Relaxed structures from a DFT study of Pb on Mo's site in MoSe2 (P63/mmc)

They can include metastable forms and reference structures, such as a clean host or a free molecule. Learned potentials proposed many of the starting structures, and made any amorphous part.

A periodic cell (Mo37PbSe76, charge -1, atomic moments summing to 0.9 μB), relaxed in r2SCAN+rVV10:
114
Lattice="-11.5687 -8.5875 0 -13.2214 5.725 0 -6.6107 0 -13.0926" pbc="T T T"
Se -16.333 -7.749 -11.5
Se -24.737 -4.776 -11.481
Se -14.884 -4.781 -11.458
Se -18.163 -4.47 -11.523
Se -10.003 -1.982 -11.503
Se -26.351 -1.942 -11.5
Se -23.093 -1.919 -11.485
Se -13.25 -1.933 -11.48
Se -19.839 -1.778 -11.512
Se -16.504 -1.799 -11.501
Se -8.49 0.799 -11.513
Se -24.809 0.915 -11.486
Se -11.66 0.909 -11.515
Se -21.5 0.99 -11.481
Se -18.174 1.007 -11.481
Se -14.863 0.967 -11.497
Se -19.832 3.842 -11.453
Se -16.443 3.77 -11.503
Se -21.416 -4.799 -11.438
Mo -14.727 -6.716 -9.819
Pb -18.185 -6.637 -9.819
Mo -26.388 -3.838 -9.819
Mo -23.095 -3.819 -9.819
Mo -13.228 -3.841 -9.819
Mo -16.464 -3.651 -9.819
Mo -19.828 -3.609 -9.819
Mo -8.384 -1.079 -9.82
Mo -24.742 -0.989 -9.82
Mo -11.616 -0.982 -9.819
Mo -21.478 -0.905 -9.82
Mo -18.175 -0.884 -9.82
Mo -14.868 -0.908 -9.819
Mo -10.076 1.817 -9.819
Mo -23.19 1.88 -9.82
Mo -19.836 1.934 -9.819
Mo -16.484 1.908 -9.819
Mo -13.232 1.899 -9.819
Mo -18.063 4.673 -9.819
Se -21.416 -4.799 -8.201
Se -14.884 -4.781 -8.18
Se -11.588 -4.81 -8.153
Se -23.093 -1.919 -8.154
Se -13.25 -1.934 -8.158
Se -21.5 0.99 -8.158
Se -18.174 1.007 -8.158
Se -19.832 3.841 -8.186
Se -13.168 3.812 -8.157
Se -16.333 -7.749 -8.138
Se -18.163 -4.47 -8.115
Se -10.003 -1.983 -8.137
Se -26.351 -1.942 -8.138
Se -19.84 -1.778 -8.127
Se -16.504 -1.798 -8.137
Se -8.49 0.799 -8.126
Se -11.66 0.909 -8.124
Se -14.863 0.967 -8.142
Se -16.443 3.77 -8.135
Se -18.177 -6.677 -4.949
Se -14.865 -6.679 -4.934
Se -11.565 -6.678 -4.919
Se -23.136 -3.812 -4.929
Se -19.834 -3.811 -4.937
Se -16.519 -3.813 -4.938
Se -13.216 -3.818 -4.929
Se -9.917 -3.82 -4.927
Se -21.488 -0.953 -4.926
Se -18.178 -0.953 -4.933
Se -14.87 -0.953 -4.932
Se -11.568 -0.955 -4.933
Se -8.264 -0.959 -4.94
Se -4.954 -0.957 -4.939
Se -19.833 1.906 -4.935
Se -16.525 1.908 -4.932
Se -13.221 1.913 -4.931
Se -9.92 1.912 -4.939
Se -14.87 4.774 -4.928
Mo -13.22 -7.634 -3.263
Mo -21.483 -4.77 -3.274
Mo -18.177 -4.768 -3.284
Mo -14.872 -4.77 -3.273
Mo -11.567 -4.769 -3.261
Mo -8.261 -4.77 -3.269
Mo -23.135 -1.908 -3.26
Mo -19.83 -1.907 -3.272
Mo -16.524 -1.908 -3.274
Mo -13.22 -1.908 -3.271
Mo -9.914 -1.908 -3.273
Mo -6.609 -1.909 -3.277
Mo -18.179 0.955 -3.273
Mo -14.873 0.956 -3.272
Mo -11.568 0.955 -3.274
Mo -8.263 0.954 -3.286
Mo -4.956 0.955 -3.283
Mo -16.525 3.817 -3.273
Mo -13.219 3.818 -3.269
Se -14.88 -6.679 -1.612
Se -11.568 -6.679 -1.597
Se -23.132 -3.821 -1.606
Se -19.826 -3.819 -1.617
Se -16.527 -3.818 -1.616
Se -13.225 -3.813 -1.607
Se -9.91 -3.811 -1.607
Se -6.608 -3.813 -1.612
Se -21.478 -0.952 -1.605
Se -18.176 -0.954 -1.613
Se -14.874 -0.952 -1.613
Se -11.565 -0.952 -1.613
Se -4.959 -0.951 -1.618
Se -8.259 -0.949 -1.62
Se -16.527 1.908 -1.613
Se -13.219 1.908 -1.61
Se -9.911 1.906 -1.619
Se -6.611 1.91 -1.627
Se -14.875 4.767 -1.607

A periodic cell (Mo37PbSe76, charge +1, atomic moments summing to 0.9 μB), relaxed in r2SCAN+rVV10:
114
Lattice="-11.5687 -8.5875 0 -13.2214 5.725 0 -6.6107 0 -13.0926" pbc="T T T"
Se -16.308 -7.783 -11.523
Se -24.766 -4.804 -11.485
Se -21.469 -4.804 -11.457
Se -14.906 -4.81 -11.457
Se -18.191 -4.536 -11.521
Se -26.354 -1.968 -11.509
Se -13.255 -1.957 -11.484
Se -10.003 -1.993 -11.512
Se -23.117 -1.933 -11.489
Se -19.857 -1.83 -11.51
Se -16.525 -1.84 -11.513
Se -8.5 0.805 -11.523
Se -24.814 0.908 -11.489
Se -14.885 0.93 -11.491
Se -11.667 0.894 -11.513
Se -21.507 0.958 -11.488
Se -18.198 0.964 -11.483
Se -16.462 3.737 -11.51
Se -19.846 3.822 -11.457
Mo -14.72 -6.756 -9.819
Pb -18.188 -6.705 -9.815
Mo -26.41 -3.863 -9.82
Mo -13.233 -3.857 -9.819
Mo -23.13 -3.835 -9.82
Mo -19.88 -3.671 -9.819
Mo -16.498 -3.678 -9.819
Mo -8.4 -1.092 -9.82
Mo -24.76 -0.996 -9.82
Mo -14.885 -0.96 -9.819
Mo -11.617 -0.999 -9.82
Mo -21.495 -0.936 -9.82
Mo -18.189 -0.935 -9.819
Mo -10.088 1.837 -9.819
Mo -23.181 1.868 -9.82
Mo -19.854 1.899 -9.82
Mo -16.519 1.877 -9.82
Mo -13.247 1.873 -9.82
Mo -18.069 4.639 -9.819
Se -21.47 -4.804 -8.182
Se -14.905 -4.809 -8.182
Se -11.592 -4.818 -8.15
Se -13.255 -1.957 -8.155
Se -23.117 -1.933 -8.151
Se -21.507 0.958 -8.151
Se -18.198 0.964 -8.156
Se -19.846 3.822 -8.182
Se -13.197 3.783 -8.154
Se -16.305 -7.785 -8.113
Se -18.192 -4.533 -8.115
Se -26.353 -1.968 -8.13
Se -10.004 -1.994 -8.127
Se -19.858 -1.829 -8.129
Se -16.525 -1.84 -8.126
Se -8.503 0.804 -8.113
Se -14.885 0.93 -8.148
Se -11.667 0.894 -8.127
Se -16.462 3.737 -8.129
Se -18.177 -6.678 -4.946
Se -14.865 -6.678 -4.931
Se -11.566 -6.678 -4.92
Se -23.137 -3.812 -4.928
Se -19.834 -3.811 -4.935
Se -16.52 -3.813 -4.936
Se -13.217 -3.818 -4.928
Se -9.917 -3.819 -4.926
Se -21.487 -0.953 -4.926
Se -18.179 -0.952 -4.931
Se -14.871 -0.952 -4.931
Se -11.569 -0.954 -4.931
Se -8.264 -0.959 -4.936
Se -4.955 -0.958 -4.935
Se -19.833 1.908 -4.932
Se -16.526 1.909 -4.93
Se -13.222 1.912 -4.931
Se -9.92 1.912 -4.936
Se -14.871 4.774 -4.927
Mo -13.22 -7.633 -3.264
Mo -21.484 -4.77 -3.275
Mo -18.178 -4.769 -3.283
Mo -14.873 -4.769 -3.273
Mo -11.568 -4.77 -3.262
Mo -8.262 -4.769 -3.269
Mo -23.135 -1.908 -3.262
Mo -19.83 -1.907 -3.272
Mo -16.525 -1.907 -3.274
Mo -13.22 -1.908 -3.271
Mo -9.915 -1.907 -3.273
Mo -6.61 -1.909 -3.275
Mo -18.179 0.956 -3.272
Mo -14.873 0.956 -3.272
Mo -11.569 0.956 -3.274
Mo -8.263 0.955 -3.284
Mo -4.957 0.955 -3.281
Mo -16.526 3.817 -3.272
Mo -13.22 3.818 -3.27
Se -14.88 -6.678 -1.614
Se -11.568 -6.679 -1.599
Se -23.134 -3.821 -1.61
Se -19.827 -3.818 -1.619
Se -16.528 -3.817 -1.618
Se -13.225 -3.813 -1.61
Se -9.912 -3.811 -1.609
Se -6.609 -3.814 -1.612
Se -21.478 -0.952 -1.609
Se -18.176 -0.953 -1.615
Se -14.874 -0.953 -1.614
Se -11.567 -0.951 -1.615
Se -4.959 -0.951 -1.618
Se -8.26 -0.949 -1.619
Se -16.526 1.909 -1.614
Se -13.22 1.909 -1.612
Se -9.912 1.907 -1.62
Se -6.611 1.91 -1.626
Se -14.874 4.768 -1.61

A periodic cell (Mo17PbSe36, charge +2), relaxed in HSE06 with forces of up to 0.10 eV/Å left:
54
Lattice="9.916 0 0 4.958 8.5875 0 0 0 13.0926" pbc="T T T"
Se 8.301 6.705 1.518
Se 1.867 0.787 1.579
Se 4.974 0.925 1.557
Se 8.094 0.85 1.585
Se 6.623 3.809 1.648
Se 9.883 4.101 1.582
Se 4.956 6.686 1.64
Se 11.545 6.715 1.551
Se 3.266 3.796 1.664
Mo 3.455 1.832 3.27
Mo 6.483 1.86 3.275
Pb 9.972 1.952 3.265
Mo 4.962 4.774 3.271
Mo 8.182 4.959 3.272
Mo 11.585 4.951 3.271
Mo 6.723 7.472 3.268
Mo 13.122 7.537 3.266
Mo 9.918 7.638 3.27
Se 3.266 3.795 4.877
Se 6.622 3.809 4.896
Se 4.956 6.688 4.897
Se 1.866 0.788 4.956
Se 4.972 0.921 4.985
Se 8.097 0.853 4.953
Se 9.884 4.096 4.958
Se 8.299 6.707 5.023
Se 11.549 6.715 4.989
Se 3.305 1.908 8.182
Se 6.61 1.907 8.181
Se 9.916 1.907 8.179
Se 4.956 4.769 8.18
Se 8.26 4.77 8.182
Se 11.569 4.77 8.182
Se 6.607 7.632 8.185
Se 9.916 7.634 8.186
Se 13.222 7.633 8.182
Mo 1.656 0.958 9.818
Mo 4.963 0.961 9.815
Mo 8.268 0.959 9.816
Mo 3.309 3.82 9.816
Mo 6.612 3.82 9.815
Mo 9.92 3.82 9.814
Mo 4.961 6.68 9.817
Mo 8.265 6.682 9.816
Mo 11.575 6.683 9.816
Se 8.26 4.769 11.447
Se 11.569 4.771 11.449
Se 6.608 7.63 11.45
Se 9.917 7.633 11.446
Se 3.305 1.909 11.45
Se 6.611 1.908 11.45
Se 9.915 1.909 11.453
Se 4.956 4.769 11.452
Se 13.221 7.633 11.451

A periodic cell (Mo17PbSe36, charge +1, net moment 1 μB), relaxed in HSE06:
54
Lattice="9.916 0 0 4.958 8.5875 0 0 0 13.0926" pbc="T T T"
Se 8.293 6.696 1.531
Se 1.842 0.793 1.577
Se 4.959 0.93 1.582
Se 8.099 0.854 1.59
Se 6.606 3.81 1.647
Se 9.877 4.061 1.584
Se 4.951 6.696 1.639
Se 11.542 6.702 1.568
Se 3.281 3.805 1.662
Mo 3.416 1.855 3.27
Mo 6.5 1.875 3.27
Pb 9.969 1.945 3.285
Mo 4.954 4.79 3.27
Mo 8.195 4.935 3.271
Mo 11.573 4.918 3.27
Mo 6.716 7.488 3.269
Mo 13.126 7.546 3.269
Mo 9.903 7.626 3.269
Se 3.281 3.804 4.878
Se 6.606 3.809 4.892
Se 4.951 6.696 4.9
Se 1.85 0.787 4.969
Se 8.091 0.85 4.957
Se 4.96 0.929 4.957
Se 9.876 4.07 4.964
Se 8.294 6.697 5.008
Se 11.542 6.702 4.971
Se 3.306 1.909 8.181
Se 6.61 1.909 8.181
Se 9.917 1.908 8.179
Se 4.956 4.77 8.18
Se 8.26 4.77 8.182
Se 11.57 4.771 8.181
Se 6.608 7.632 8.185
Se 9.917 7.636 8.184
Se 13.221 7.633 8.182
Mo 1.657 0.959 9.816
Mo 4.962 0.96 9.816
Mo 8.268 0.959 9.816
Mo 3.309 3.821 9.816
Mo 6.612 3.821 9.816
Mo 9.92 3.821 9.815
Mo 4.961 6.681 9.816
Mo 8.267 6.683 9.816
Mo 11.574 6.683 9.816
Se 8.261 4.769 11.448
Se 6.609 7.632 11.449
Se 9.918 7.634 11.448
Se 3.305 1.909 11.451
Se 6.611 1.908 11.451
Se 9.916 1.909 11.452
Se 4.956 4.77 11.452
Se 11.568 4.771 11.45
Se 13.221 7.634 11.45

A periodic cell (Mo17PbSe36, net moment 2 μB), relaxed in HSE06:
54
Lattice="9.916 0 0 4.958 8.5875 0 0 0 13.0926" pbc="T T T"
Se 1.844 0.816 1.58
Se 4.971 0.929 1.566
Se 8.1 0.858 1.598
Se 9.893 4.063 1.577
Se 8.296 6.705 1.564
Se 11.553 6.711 1.568
Se 3.275 3.8 1.668
Se 6.618 3.812 1.655
Se 4.956 6.682 1.651
Mo 3.436 1.84 3.27
Mo 6.49 1.869 3.269
Pb 9.967 1.951 3.268
Mo 4.954 4.767 3.27
Mo 8.222 4.914 3.27
Mo 11.576 4.923 3.269
Mo 6.701 7.527 3.269
Mo 13.137 7.546 3.27
Mo 9.925 7.644 3.27
Se 8.101 0.857 4.941
Se 3.275 3.8 4.872
Se 6.619 3.811 4.884
Se 4.957 6.681 4.889
Se 1.844 0.815 4.959
Se 4.972 0.928 4.974
Se 9.894 4.061 4.962
Se 8.296 6.704 4.975
Se 11.553 6.709 4.971
Se 3.305 1.908 8.181
Se 6.611 1.908 8.181
Se 9.916 1.908 8.179
Se 4.956 4.769 8.178
Se 8.261 4.77 8.181
Se 11.569 4.77 8.18
Se 6.608 7.632 8.182
Se 9.916 7.635 8.183
Se 13.222 7.634 8.18
Mo 1.657 0.957 9.817
Mo 4.962 0.959 9.816
Mo 8.268 0.958 9.816
Mo 3.309 3.82 9.816
Mo 6.612 3.82 9.816
Mo 9.919 3.821 9.816
Mo 4.961 6.68 9.816
Mo 8.266 6.682 9.816
Mo 11.574 6.683 9.816
Se 8.26 4.77 11.45
Se 9.917 7.633 11.45
Se 3.305 1.908 11.453
Se 6.611 1.908 11.453
Se 9.916 1.909 11.453
Se 4.956 4.769 11.454
Se 11.569 4.771 11.451
Se 6.608 7.631 11.451
Se 13.221 7.633 11.452

A periodic cell (Mo17PbSe36, charge -1, net moment 1 μB), relaxed in HSE06 with forces of up to 0.10 eV/Å left:
54
Lattice="9.916 0 0 4.958 8.5875 0 0 0 13.0926" pbc="T T T"
Se 1.836 0.806 1.565
Se 4.956 0.936 1.586
Se 8.117 0.867 1.619
Se 9.878 4.048 1.569
Se 8.295 6.7 1.562
Se 11.548 6.691 1.585
Se 3.295 3.814 1.66
Se 6.617 3.811 1.653
Se 4.953 6.694 1.656
Mo 3.409 1.876 3.27
Mo 6.501 1.877 3.269
Pb 10.029 1.976 3.272
Mo 4.961 4.774 3.27
Mo 8.219 4.913 3.27
Mo 11.586 4.881 3.27
Mo 6.716 7.526 3.27
Mo 9.905 7.626 3.27
Mo 13.131 7.556 3.271
Se 8.117 0.866 4.922
Se 3.294 3.814 4.879
Se 6.618 3.81 4.886
Se 4.953 6.693 4.885
Se 1.838 0.804 4.976
Se 4.957 0.936 4.953
Se 9.879 4.047 4.971
Se 8.296 6.699 4.978
Se 11.548 6.69 4.955
Se 3.304 1.908 8.178
Se 6.61 1.906 8.178
Se 9.915 1.908 8.177
Se 4.955 4.769 8.176
Se 8.26 4.769 8.18
Se 11.568 4.77 8.178
Se 6.607 7.631 8.18
Se 9.915 7.634 8.18
Se 13.22 7.634 8.177
Mo 1.656 0.957 9.816
Mo 4.961 0.959 9.816
Mo 8.266 0.957 9.816
Mo 3.308 3.819 9.816
Mo 6.611 3.819 9.816
Mo 9.918 3.821 9.816
Mo 4.959 6.681 9.816
Mo 8.264 6.682 9.816
Mo 11.572 6.682 9.815
Se 3.304 1.908 11.454
Se 6.61 1.906 11.455
Se 9.915 1.908 11.454
Se 4.956 4.769 11.455
Se 8.259 4.769 11.451
Se 11.568 4.77 11.453
Se 6.607 7.632 11.452
Se 9.916 7.632 11.451
Se 13.219 7.634 11.454

A periodic cell (Mo17PbSe36, charge -3, net moment 1 μB), relaxed in HSE06 with forces of up to 0.12 eV/Å left:
54
Lattice="9.916 0 0 4.958 8.5875 0 0 0 13.0926" pbc="T T T"
Se 8.064 0.834 1.505
Se 1.841 0.853 1.573
Se 4.985 0.945 1.575
Se 9.935 4.053 1.561
Se 8.303 6.703 1.6
Se 11.573 6.72 1.585
Se 3.287 3.808 1.67
Se 6.635 3.825 1.659
Se 4.976 6.688 1.666
Mo 3.433 1.851 3.274
Mo 6.52 1.883 3.269
Pb 9.868 1.9 3.273
Mo 4.96 4.764 3.273
Mo 8.267 4.878 3.271
Mo 11.579 4.909 3.272
Mo 6.706 7.571 3.274
Mo 13.157 7.567 3.275
Mo 9.942 7.654 3.273
Se 3.287 3.808 4.876
Se 6.638 3.823 4.881
Se 4.977 6.686 4.885
Se 8.304 6.702 4.945
Se 1.845 0.849 4.975
Se 8.067 0.833 5.039
Se 4.991 0.943 4.969
Se 9.935 4.048 4.982
Se 11.572 6.715 4.962
Se 3.32 1.915 8.177
Se 6.625 1.915 8.178
Se 9.93 1.919 8.176
Se 4.972 4.78 8.171
Se 8.276 4.779 8.179
Se 11.583 4.779 8.179
Se 6.621 7.637 8.175
Se 9.931 7.645 8.18
Se 13.238 7.645 8.174
Mo 1.67 0.962 9.817
Mo 4.975 0.971 9.822
Mo 8.283 0.965 9.818
Mo 3.325 3.827 9.819
Mo 6.625 3.828 9.817
Mo 9.934 3.829 9.821
Mo 4.974 6.689 9.819
Mo 8.278 6.691 9.818
Mo 11.593 6.692 9.817
Se 3.317 1.915 11.462
Se 6.629 1.916 11.462
Se 9.932 1.915 11.462
Se 4.974 4.779 11.465
Se 8.272 4.779 11.459
Se 11.585 4.781 11.458
Se 6.623 7.64 11.46
Se 9.933 7.64 11.458
Se 13.238 7.643 11.461

A periodic cell (Mo17PbSe36, charge -4), relaxed in HSE06:
54
Lattice="9.916 0 0 4.958 8.5875 0 0 0 13.0926" pbc="T T T"
Se 8.028 0.816 1.458
Se 1.863 0.853 1.553
Se 4.982 0.949 1.584
Se 9.936 4.058 1.554
Se 8.3 6.706 1.609
Se 11.576 6.717 1.593
Se 3.292 3.811 1.665
Se 6.639 3.825 1.664
Se 4.976 6.697 1.671
Mo 3.425 1.861 3.273
Mo 6.531 1.882 3.268
Pb 9.848 1.871 3.275
Mo 4.96 4.768 3.273
Mo 8.275 4.874 3.271
Mo 11.583 4.895 3.271
Mo 6.699 7.587 3.274
Mo 13.165 7.578 3.277
Mo 9.94 7.654 3.272
Se 3.292 3.81 4.88
Se 6.643 3.821 4.873
Se 4.978 6.692 4.882
Se 8.302 6.705 4.935
Se 1.871 0.849 4.996
Se 4.991 0.946 4.959
Se 9.935 4.054 4.99
Se 11.574 6.707 4.953
Se 8.029 0.814 5.087
Se 3.319 1.917 8.178
Se 6.627 1.917 8.173
Se 9.928 1.921 8.173
Se 4.976 4.786 8.163
Se 8.273 4.779 8.178
Se 11.583 4.776 8.178
Se 6.619 7.63 8.173
Se 9.934 7.648 8.18
Se 13.241 7.649 8.17
Mo 1.668 0.959 9.815
Mo 4.977 0.979 9.824
Mo 8.282 0.965 9.819
Mo 3.33 3.83 9.819
Mo 6.621 3.826 9.815
Mo 9.931 3.829 9.823
Mo 4.971 6.687 9.822
Mo 8.278 6.692 9.819
Mo 11.6 6.688 9.814
Se 3.315 1.917 11.461
Se 6.634 1.917 11.467
Se 9.932 1.913 11.465
Se 4.98 4.78 11.474
Se 8.265 4.78 11.462
Se 11.586 4.78 11.459
Se 6.621 7.638 11.462
Se 9.937 7.642 11.458
Se 13.237 7.643 11.464

A periodic cell (Mo17PbSe36, charge -2, net moment 2 μB), relaxed in HSE06 with forces of up to 0.14 eV/Å left:
54
Lattice="9.916 0 0 4.958 8.5875 0 0 0 13.0926" pbc="T T T"
Se 1.863 0.814 1.541
Se 8.05 0.829 1.525
Se 4.962 0.942 1.593
Se 9.898 4.041 1.562
Se 8.305 6.689 1.581
Se 11.55 6.69 1.581
Se 3.293 3.818 1.656
Se 6.615 3.822 1.654
Se 4.966 6.718 1.669
Mo 3.399 1.885 3.27
Mo 6.511 1.888 3.268
Pb 9.93 1.909 3.272
Mo 4.952 4.783 3.27
Mo 8.236 4.88 3.269
Mo 11.584 4.882 3.269
Mo 6.738 7.567 3.271
Mo 9.922 7.627 3.269
Mo 13.117 7.563 3.271
Se 4.965 0.941 4.945
Se 3.293 3.818 4.884
Se 6.616 3.821 4.882
Se 4.966 6.716 4.873
Se 1.867 0.811 5
Se 8.049 0.828 5.015
Se 9.898 4.04 4.979
Se 8.306 6.688 4.957
Se 11.549 6.688 4.959
Se 3.307 1.909 8.178
Se 6.611 1.909 8.177
Se 9.916 1.91 8.175
Se 4.958 4.772 8.173
Se 8.262 4.771 8.178
Se 11.569 4.771 8.177
Se 6.608 7.631 8.178
Se 9.916 7.636 8.178
Se 13.222 7.635 8.175
Mo 1.658 0.957 9.815
Mo 4.963 0.96 9.818
Mo 8.268 0.958 9.816
Mo 3.311 3.821 9.816
Mo 6.612 3.821 9.815
Mo 9.92 3.822 9.816
Mo 4.961 6.681 9.816
Mo 8.266 6.683 9.816
Mo 11.574 6.683 9.815
Se 3.305 1.909 11.456
Se 6.613 1.909 11.457
Se 9.917 1.908 11.456
Se 4.959 4.771 11.459
Se 8.26 4.77 11.454
Se 11.57 4.772 11.454
Se 6.609 7.633 11.454
Se 9.917 7.633 11.454
Se 13.221 7.634 11.455

A periodic cell (Mo17PbSe36, charge -2), relaxed in HSE06:
54
Lattice="9.916 0 0 4.958 8.5875 0 0 0 13.0926" pbc="T T T"
Se 1.822 0.829 1.579
Se 4.974 0.937 1.571
Se 8.117 0.869 1.597
Se 9.895 4.033 1.576
Se 8.294 6.698 1.588
Se 11.557 6.706 1.571
Se 3.276 3.803 1.662
Se 6.611 3.825 1.654
Se 4.962 6.679 1.658
Mo 3.421 1.849 3.27
Mo 6.5 1.883 3.269
Pb 9.957 1.939 3.27
Mo 4.944 4.762 3.27
Mo 8.238 4.885 3.269
Mo 11.573 4.904 3.269
Mo 6.702 7.555 3.271
Mo 9.927 7.637 3.27
Mo 13.135 7.552 3.271
Se 8.117 0.867 4.944
Se 3.275 3.803 4.877
Se 6.612 3.824 4.883
Se 4.962 6.678 4.884
Se 1.825 0.827 4.962
Se 4.975 0.937 4.967
Se 9.895 4.03 4.962
Se 8.295 6.697 4.951
Se 11.557 6.705 4.969
Se 3.306 1.908 8.176
Se 6.612 1.907 8.176
Se 9.917 1.909 8.176
Se 4.957 4.77 8.173
Se 8.262 4.77 8.177
Se 11.568 4.771 8.176
Se 6.609 7.632 8.177
Se 9.916 7.635 8.179
Se 13.222 7.635 8.175
Mo 1.657 0.956 9.815
Mo 4.962 0.959 9.816
Mo 8.267 0.957 9.816
Mo 3.308 3.819 9.816
Mo 6.612 3.819 9.816
Mo 9.919 3.822 9.817
Mo 4.96 6.681 9.816
Mo 8.265 6.682 9.816
Mo 11.574 6.682 9.816
Se 3.305 1.908 11.457
Se 6.612 1.908 11.457
Se 9.917 1.908 11.456
Se 4.957 4.77 11.459
Se 8.261 4.77 11.454
Se 11.569 4.771 11.455
Se 6.609 7.633 11.455
Se 9.917 7.634 11.453
Se 13.222 7.635 11.456

A periodic cell (Mo17PbSe36, charge -1, net moment 3 μB), relaxed in HSE06:
54
Lattice="9.916 0 0 4.958 8.5875 0 0 0 13.0926" pbc="T T T"
Se 1.867 0.813 1.542
Se 8.06 0.836 1.54
Se 9.904 4.081 1.543
Se 4.97 0.932 1.575
Se 8.294 6.703 1.577
Se 11.554 6.711 1.579
Se 3.274 3.8 1.67
Se 6.625 3.811 1.658
Se 4.958 6.69 1.656
Mo 3.42 1.839 3.27
Mo 6.505 1.869 3.269
Pb 9.937 1.929 3.271
Mo 4.956 4.769 3.27
Mo 8.237 4.9 3.27
Mo 11.566 4.91 3.27
Mo 6.699 7.544 3.27
Mo 9.927 7.647 3.27
Mo 13.142 7.559 3.271
Se 3.273 3.8 4.87
Se 6.626 3.809 4.88
Se 4.959 6.689 4.885
Se 1.869 0.812 4.997
Se 8.06 0.835 5
Se 4.972 0.931 4.964
Se 9.904 4.08 4.998
Se 8.295 6.702 4.963
Se 11.553 6.708 4.961
Se 3.306 1.909 8.18
Se 6.611 1.909 8.18
Se 9.917 1.909 8.177
Se 4.957 4.771 8.175
Se 8.261 4.77 8.18
Se 11.57 4.771 8.178
Se 6.608 7.632 8.18
Se 9.915 7.636 8.18
Se 13.223 7.635 8.178
Mo 1.657 0.958 9.816
Mo 4.963 0.959 9.817
Mo 8.269 0.959 9.816
Mo 3.311 3.821 9.816
Mo 6.611 3.821 9.816
Mo 9.92 3.821 9.816
Mo 4.961 6.679 9.816
Mo 8.266 6.682 9.816
Mo 11.574 6.683 9.814
Se 3.305 1.909 11.454
Se 6.613 1.909 11.454
Se 9.917 1.909 11.455
Se 4.958 4.77 11.457
Se 8.26 4.77 11.451
Se 11.57 4.771 11.451
Se 6.609 7.631 11.452
Se 9.917 7.632 11.451
Se 13.222 7.633 11.452

A periodic cell (Mo17PbSe36, charge -1, net moment 1 μB), relaxed in HSE06 with forces of up to 0.15 eV/Å left:
54
Lattice="9.916 0 0 4.958 8.5875 0 0 0 13.0926" pbc="T T T"
Se 1.818 0.834 1.592
Se 4.966 0.933 1.573
Se 8.103 0.863 1.602
Se 9.902 4.044 1.588
Se 8.29 6.707 1.566
Se 11.555 6.711 1.583
Se 3.281 3.805 1.673
Se 6.626 3.806 1.654
Se 4.954 6.677 1.652
Mo 3.431 1.84 3.27
Mo 6.501 1.863 3.269
Pb 9.957 1.939 3.27
Mo 4.964 4.763 3.27
Mo 8.232 4.918 3.27
Mo 11.578 4.91 3.269
Mo 6.696 7.527 3.27
Mo 9.914 7.645 3.27
Mo 13.148 7.558 3.271
Se 1.819 0.833 4.948
Se 8.103 0.862 4.938
Se 3.281 3.805 4.867
Se 6.627 3.806 4.884
Se 4.955 6.676 4.889
Se 4.967 0.933 4.967
Se 9.902 4.043 4.951
Se 8.29 6.706 4.974
Se 11.555 6.71 4.957
Se 3.306 1.909 8.179
Se 6.61 1.908 8.18
Se 9.917 1.909 8.177
Se 4.957 4.769 8.175
Se 8.261 4.77 8.18
Se 11.57 4.771 8.178
Se 6.609 7.632 8.181
Se 9.916 7.635 8.18
Se 13.222 7.634 8.179
Mo 1.657 0.957 9.816
Mo 4.961 0.958 9.816
Mo 8.268 0.958 9.816
Mo 3.309 3.82 9.816
Mo 6.611 3.82 9.816
Mo 9.919 3.822 9.816
Mo 4.96 6.679 9.816
Mo 8.265 6.682 9.816
Mo 11.572 6.682 9.816
Se 3.306 1.909 11.454
Se 6.611 1.908 11.454
Se 9.917 1.909 11.454
Se 4.957 4.77 11.457
Se 8.261 4.77 11.451
Se 11.57 4.772 11.453
Se 6.609 7.632 11.452
Se 9.917 7.633 11.452
Se 13.222 7.633 11.452

A periodic cell (Mo17PbSe36, charge +2), relaxed in DD-RSH-CAM:
54
Lattice="9.916 0 0 4.958 8.5875 0 0 0 13.0926" pbc="T T T"
Se 8.302 6.704 1.517
Se 1.868 0.785 1.573
Se 8.09 0.848 1.577
Se 4.974 0.927 1.558
Se 6.622 3.809 1.645
Se 9.883 4.104 1.577
Se 4.956 6.685 1.637
Se 11.546 6.714 1.551
Se 3.268 3.798 1.662
Mo 3.453 1.835 3.268
Mo 6.486 1.862 3.277
Pb 9.97 1.951 3.265
Mo 4.963 4.775 3.27
Mo 11.586 4.947 3.272
Mo 8.182 4.958 3.273
Mo 6.721 7.471 3.267
Mo 13.124 7.538 3.264
Mo 9.919 7.638 3.27
Se 3.269 3.796 4.879
Se 6.621 3.81 4.899
Se 4.956 6.687 4.9
Se 1.868 0.785 4.961
Se 8.093 0.85 4.961
Se 4.971 0.923 4.985
Se 9.884 4.098 4.964
Se 8.299 6.708 5.023
Se 11.55 6.714 4.988
Se 3.305 1.908 8.181
Se 6.611 1.907 8.18
Se 9.916 1.907 8.179
Se 4.956 4.77 8.178
Se 8.259 4.77 8.181
Se 11.569 4.77 8.182
Se 6.606 7.632 8.184
Se 9.916 7.633 8.186
Se 13.222 7.633 8.181
Mo 1.655 0.959 9.818
Mo 4.965 0.961 9.815
Mo 8.268 0.958 9.816
Mo 3.309 3.82 9.816
Mo 6.612 3.821 9.814
Mo 9.92 3.82 9.814
Mo 4.962 6.68 9.818
Mo 8.263 6.681 9.816
Mo 11.576 6.685 9.817
Se 8.259 4.768 11.448
Se 11.569 4.77 11.45
Se 9.916 7.633 11.446
Se 3.305 1.908 11.45
Se 6.611 1.908 11.451
Se 9.914 1.909 11.454
Se 4.956 4.769 11.453
Se 6.608 7.63 11.451
Se 13.221 7.633 11.452
